First-principles data

orthorhombic HgZnTe2 in Pmn2_1, no. 31 by r2SCAN+rVV10 => gap slope with pressure 71.3 meV/GPa, calculated gap slope with log volume -3.34 eV, calculated least direct gap slope with log volume -3.34 eV, hydrostatic bulk modulus 46.8 GPa
orthorhombic Bi6FeTi4O18 in Fmm2, no. 42 by r2SCAN+U => gap slope with pressure -62.5 meV/GPa, calculated gap slope with log volume 4.18 eV, calculated least direct gap slope with log volume 4.01 eV, log moment slope with log volume 0.08, hydrostatic bulk modulus 66.9 GPa
CrVO4-type indium phosphate in Cmcm, no. 63 by DFT (r2SCAN) => gap slope with pressure 54.9 meV/GPa, calculated gap slope with log volume -5.18 eV, calculated least direct gap slope with log volume -5.97 eV, hydrostatic bulk modulus 94.3 GPa; vs measured: bulk modulus 97 GPa (powder, synchrotron XRD in a diamond anvil cell)
triclinic BaCa(O2)2 in P-1, no. 2 by DFT (r2SCAN) => gap slope with pressure 36.4 meV/GPa, calculated gap slope with log volume -2.97 eV, calculated least direct gap slope with log volume -2.97 eV, hydrostatic bulk modulus 81.5 GPa
monoclinic Zr(Se2O5)(SeO4) in Cc, no. 9 by DFT (r2SCAN) => gap slope with pressure 46.7 meV/GPa, calculated gap slope with log volume -1.74 eV, calculated least direct gap slope with log volume -0.98 eV, hydrostatic bulk modulus 37.2 GPa
triclinic V4(P4O13)(PO4)(P2O7) in P-1, no. 2 by r2SCAN+U => gap slope with pressure -30.9 meV/GPa, calculated gap slope with log volume 2.94 eV, calculated least direct gap slope with log volume 2.97 eV, log moment slope with log volume 0.09, hydrostatic bulk modulus 95.3 GPa
rhombohedral MgS (magnesium sulfide) in R3m, no. 160 by DFT (r2SCAN) => gap slope with pressure 86.6 meV/GPa, calculated gap slope with log volume -5.18 eV, calculated least direct gap slope with log volume -5.18 eV, hydrostatic bulk modulus 59.9 GPa; vs measured: MgS (Fm-3m): bulk modulus 78.9 GPa (powder, high-pressure equation of state)
orthorhombic Ga2Al2Sb2O9 in Pbam, no. 55 by DFT (r2SCAN) => gap slope with pressure -23.8 meV/GPa, calculated gap slope with log volume 2.83 eV, calculated least direct gap slope with log volume 2.70 eV, hydrostatic bulk modulus 119 GPa
monoclinic Ga3SiCN3 in Pm, no. 6 by DFT (r2SCAN) => gap slope with pressure 36.3 meV/GPa, calculated gap slope with log volume -7.43 eV, calculated least direct gap slope with log volume -7.43 eV, hydrostatic bulk modulus 205 GPa
tetragonal GaCrNbO6 in P4_2nm, no. 102 by r2SCAN+U => gap slope with pressure 5.6 meV/GPa, calculated gap slope with log volume -1.32 eV, calculated least direct gap slope with log volume -1.43 eV, log moment slope with log volume 0.81, hydrostatic bulk modulus 235 GPa
monoclinic Sm2(CN2)3 in C2/m, no. 12 by DFT (r2SCAN) (remark: 4f levels left out) => gap slope with pressure -0.3 meV/GPa, calculated gap slope with log volume 0.02 eV, calculated least direct gap slope with log volume -0.58 eV, hydrostatic bulk modulus 92.0 GPa
monoclinic CeBr3Cl in C2/m, no. 12 by r2SCAN+rVV10 => gap slope with pressure -41.8 meV/GPa, calculated gap slope with log volume 0.55 eV, calculated least direct gap slope with log volume 0.65 eV, hydrostatic bulk modulus 13.3 GPa
orthorhombic Ca2MgSe3 in Immm, no. 71 by DFT (r2SCAN) => gap slope with pressure -40.8 meV/GPa, calculated gap slope with log volume 2.26 eV, calculated least direct gap slope with log volume -4.30 eV, hydrostatic bulk modulus 55.4 GPa
monoclinic MgV2O4 in C2/c, no. 15 by r2SCAN+U => gap slope with pressure -10.5 meV/GPa, calculated gap slope with log volume 1.94 eV, calculated least direct gap slope with log volume 1.70 eV, log moment slope with log volume 0.24, hydrostatic bulk modulus 186 GPa
orthorhombic Rb2K2O(NO2)2 in Immm, no. 71 by DFT (r2SCAN) => gap slope with pressure -117 meV/GPa, calculated gap slope with log volume 2.31 eV, calculated least direct gap slope with log volume 1.85 eV, hydrostatic bulk modulus 19.8 GPa
tetragonal Be2GeSiN4 in I-4, no. 82 by DFT (r2SCAN) => gap slope with pressure -2.6 meV/GPa, calculated gap slope with log volume 0.58 eV, calculated least direct gap slope with log volume -0.07 eV, hydrostatic bulk modulus 223 GPa
monoclinic CsWCl6 (cesium hexachlorotungstate(V)) in C2/c, no. 15 by r2SCAN+U+rVV10 => gap slope with pressure -50.0 meV/GPa, calculated gap slope with log volume 0.74 eV, calculated least direct gap slope with log volume 0.66 eV, log moment slope with log volume 0.02, hydrostatic bulk modulus 14.8 GPa
triclinic C4H13NO6P2Zn in P-1, no. 2 by r2SCAN+rVV10 => gap slope with pressure 102 meV/GPa, calculated gap slope with log volume -2.02 eV, calculated least direct gap slope with log volume -1.78 eV, hydrostatic bulk modulus 19.7 GPa
beta-magnesium orthosilicate by DFT (r2SCAN) => gap slope with pressure 39.7 meV/GPa, calculated gap slope with log volume -6.79 eV, calculated least direct gap slope with log volume -6.64 eV, hydrostatic bulk modulus 171 GPa; vs measured: bulk modulus 170.2 GPa (wadsleyite, polycrystal, adiabatic, anhydrous, resonance ultrasound spectroscopy)
tetragonal Ca8AuBi5 in I-4, no. 82 by r2SCAN+rVV10 => gap slope with pressure -16.1 meV/GPa, calculated gap slope with log volume 0.61 eV, calculated least direct gap slope with log volume 0.62 eV, hydrostatic bulk modulus 38.1 GPa
monoclinic Cs3NaPt2(CN)8·3H2O in C2/c, no. 15 by r2SCAN+rVV10 => gap slope with pressure -327 meV/GPa, calculated gap slope with log volume 6.20 eV, calculated least direct gap slope with log volume 6.20 eV, hydrostatic bulk modulus 18.9 GPa
triclinic C11H10N2O4 in P-1, no. 2 by r2SCAN+rVV10 => gap slope with pressure -161 meV/GPa, calculated gap slope with log volume 1.98 eV, calculated least direct gap slope with log volume 2.32 eV, hydrostatic bulk modulus 12.3 GPa
orthorhombic BaSc2Te4 in Pnma, no. 62 by r2SCAN+rVV10 => gap slope with pressure -63.0 meV/GPa, calculated gap slope with log volume 3.03 eV, calculated least direct gap slope with log volume 3.03 eV, hydrostatic bulk modulus 48.1 GPa
zinc-blende beryllium sulfide in F-43m, no. 216 by DFT (r2SCAN) => gap slope with pressure -22.5 meV/GPa, calculated gap slope with log volume 2.19 eV, hydrostatic bulk modulus 97.5 GPa; vs measured: bulk modulus 105 GPa